Simulation summary

Task: estimate the GW (G₀W₀@PBE) result for SnGe3SSe3 (Pm) (+1.5% uniaxial strain along [001]).
Answer: calculated lowest direct band-gap energy E_dir 1.146 eV

Task: estimate the r2SCAN+D3(BJ) result for WReS2Se2 (P-6m2) (+2.25% biaxial strain in the (0001) plane).
Answer: a-axis length 3.260 Å, c-axis length 12.57 Å, ρ 8.495 g cm⁻³, average nearest-neighbour interatomic distance 2.469 Å, minimum first-shell distance around W 2.427 Å and largest W–ligand distance in the first coordination shell 2.427 Å

Q: What does SCAN give for K2ClBr (P4/mmm) (at 3 GPa)?
A: The hole conductivity effective mass (directional harmonic mean) is 1.214 m0.

Task: estimate the WC result for LaCrGe3 (P63/mmc).
Answer: cell volume per atom 18.5 Å^3/atom
In experiments on LaCrGe3 (P63/mmc), the volume is 19.20 Å³/atom (295 K, diffraction).